Calculated properties

- Ta4WRh (P4/mmm): r2SCAN mean atomic volume 16.9 Å³/atom
- orthorhombic TlNpTaO6 (No. 74): r²SCAN+U mean atomic volume 17.2 Å³/atom
- rhombohedral CsReF6 (No. 148): r2SCAN mean atomic volume 17.9 Å³/atom [measured: volume 18.11 Å³/atom (diffraction)]
- monoclinic ordered Rb0.5K0.5ZnCl3 (No. 15): r²SCAN+rVV10 mean atomic volume 31.8 Å³/atom
- rhombohedral Y8AuTe4Se3 (No. 166): r²SCAN+rVV10 mean atomic volume 26.8 Å³/atom
- trigonal ordered Cs1.5Na0.5HgF4 (No. 164): r2SCAN mean atomic volume 20.9 Å³/atom
- triclinic Ca2Al(OH)6Br·2H2O (No. 2): r²SCAN+rVV10 mean atomic volume 10.3 Å³/atom
- Zr2Pd2In (P4/mbm): r2SCAN mean atomic volume 19.3 Å³/atom
- triclinic C10H16MoN6 (No. 2): r²SCAN+rVV10 mean atomic volume 8.4 Å³/atom
- rhombohedral cesium zinc borate fluoride (No. 155): r2SCAN mean atomic volume 17.6 Å³/atom
- La7ZnP2 (Pmc21): r²SCAN+rVV10 mean atomic volume 30.1 Å³/atom
- rhombohedral Ag6Al (No. 148): r2SCAN mean atomic volume 16.9 Å³/atom